According to rVV10, K2Ca(CO3)2 [R-3m] has a volume of 13.7 Å³ per atom. Experiment gives it a volume of 13.83 Å³/atom (diffraction).